Computed values

crystal & symmetry & functional & remark & result & experiment \\
\hline
TlAuSe & Cmcm & HSE06 & - & calculated band gap 0.94 eV & - \\
Br$_2$F$_5$SbSr & P-1, #2 & r2SCAN+rVV10 & - & calculated band gap 1.67 eV & - \\
AuBa$_2$PtSb$_2$ & P-6m2, #187 & linear response in PBEsol & - & electron-phonon coupling parameter λ$_{el}$-ph 0.39 & - \\
Cu$_2$GaMg & Fm-3m, #225 & r2SCAN & - & density ρ 6.68 g/cm^3; ΔE vs. competing phases 75 meV atom⁻¹; E$_{coh}$ 3.22 eV atom⁻¹; density of states at the Fermi level 0.20 per eV per atom & - \\
LaPt2Cd2 & I4/mmm & PBEsol & - & calculated band gap 0.00 eV & - \\
CaAl2Te4 & I-4 & r2SCAN+rVV10 & - & net spin moment 0.00 Bohr magnetons per atom & - \\
BrCs$_2$F$_3$Zn & P4mm, #99 & r2SCAN+rVV10 & - & net spin moment 0.00 Bohr magnetons per atom & - \\
CuH$_2$Sc & P4/mmm, #123 & r2SCAN & - & formation energy -0.31 eV atom⁻¹ & - \\
N$_2$O$_6$Zn & Pa-3, #205 & DD-r2SCANH with spin-orbit coupling & - & calculated band gap 7.93 eV & - \\
HO$_{13}$P$_3$Pb$_4$Sr & P6$_3$, #173 & r2SCAN & - & density ρ 6.43 g/cm^3; ΔE vs. competing phases -7 meV atom⁻¹; E$_{coh}$ 5.03 eV atom⁻¹ & - \\
CTi$_7$ & P-3m1, #164 & r2SCAN & - & V/N 15.9 Å^3/atom & - \\
HHfZr & Cmme, #67 & r2SCAN & - & ω$_{max}$(Γ) without LO-TO splitting 1374 cm-1; wavenumber of the softest optical phonon 96 cm-1; H vibrational wavenumber (in phase with its own images) 1323 cm-1 & - \\
AsCuMg & Pnma, #62 & HSE06+D3 & - & calculated band gap 0.22 eV & - \\
C$_2$CaN$_2$S$_2$ & C2/c, #15 & HSE06 & - & V/N 17.7 Å^3/atom & volume 17.37 Å³/atom (diffraction) \\
O$_5$V$_2$ & C2/m, #12 & r2SCAN+rVV10 & - & net spin moment 0.00 Bohr magnetons per atom & - \\
Tl2I3Br & P4/nmm & G0W0 with spin-orbit coupling & - & calculated band gap 2.45 eV & - \\
AcCu$_2$Si$_2$ & I4/mmm, #139 & r2SCAN+rVV10 & - & formation energy -0.53 eV atom⁻¹ & - \\
Al$_2$NbPt & Fm-3m, #225 & PBE & - & V/N 15.6 Å^3/atom & - \\
LuNaO$_8$W$_2$ & I-4, #82 & r2SCAN & - & V/N 12.3 Å^3/atom & - \\
Cl$_6$TaTl & C2/c, #15 & r2SCAN+rVV10 & without LO-TO splitting & ω$_{max}$(Γ) 383 cm-1 & - \\
OsTe$_2$ & Pa-3, #205 & r2SCAN & - & V/N 22.3 Å^3/atom & volume 21.81 Å³/atom (diffraction) \\
Zr2Te4O11Br2 & P-1 & r2SCAN+rVV10 & - & net spin moment 0.00 Bohr magnetons per atom & - \\
CaMg$_2$Sb$_2$ & P-3m1, #164 & r2SCAN & - & formation energy -0.89 eV atom⁻¹ & - \\
B$_6$LaMnV & Imm2, #44 & r2SCAN & - & net spin moment 0.29 Bohr magnetons per atom & - \\